First-principles data

ZnO, under biaxial strain of -3% in the (10$\bar{1}$0) plane; r²SCAN (remark: without LO-TO splitting); highest optical phonon frequency at Γ 551 cm-1; vs measured: unstrained ZnO (P63mc): highest zone-centre phonon = 551.7 cm⁻¹ (single crystal, 10 K, inelastic neutron scattering)